Simulation summary

Formula  Symmetry  Case  Functional  Remark  Result  measured
Cd3SSe2  I-4m2  -  PBEsol  without LO-TO splitting  highest phonon wavenumber at q = 0 (without LO–TO splitting) 258 1/cm  -
RuCoNiSi6  P3m1  -  PBE  -  N(E) within ~0.2 eV of EF 0.364 states/eV per atom  -
GeTaVS6  -  sheet, +6% uniaxial strain in its plane, at right angles to a shortest lattice vector  PBE  -  energy relative to the unstrained structure 23.52 meV atom⁻¹; uniaxial membrane stress (negative in compression) 3.448 N/m  -
enargite-type Cu3PS4  -  under +6.75% shear between [100] and [001]  PBEsol  -  energy relative to the unstrained structure 8.255 meV atom⁻¹; τ_shear 2.318 GPa  -
CaMgZn4As4  P2/m  +0.75% shear strain between [100] and [010]  HSE06  -  theoretical band gap Eg 0.8 eV  -
Zn2SeTe  P3m1  (11-20) biaxial strain, ε = -0.75%  LDA  without LO-TO splitting  highest phonon wavenumber at q = 0 (without LO–TO splitting) 228 1/cm  -
CdCu3SnSiO8  R3m  -  PBEsol  doubtful: the gap is so narrow that the bands may be inverted  electron effective mass 1.54 m_e  -
InAl3P4  Pm  at 0.5 GPa  PBE+D4  -  theoretical lowest direct band-gap energy E_dir 1.830 eV  -
1T-SnSe2  P-3m1  -  GW (G0W0 from PBE)  -  theoretical lowest direct band-gap energy E_dir 1.307 eV  smallest direct gap 1.62 eV (optical measurement)
FeB  Pnma  -  PBE  -  N(E) within ~0.2 eV of EF 0.749 states/eV per atom; spin polarisation near the Fermi level -65.97 %; maximum local spin moment 1.276 μB  ordered moment 1.1 μB (for Fe, 4 K, magnetisation)
Cs2RbBiF6  Fm-3m  -  PBE  -  theoretical lowest direct band-gap energy E_dir 4.845 eV  -
α-quartz SiO2  P3121  +1% biaxial strain in the (0001) plane  non-SCC DFTB (tight binding)  without LO-TO splitting  highest phonon wavenumber at q = 0 (without LO–TO splitting) 1183 1/cm  unstrained SiO2 (P3221): highest zone-centre phonon 1157 cm⁻¹ (1.5 K, infrared reflectivity fit)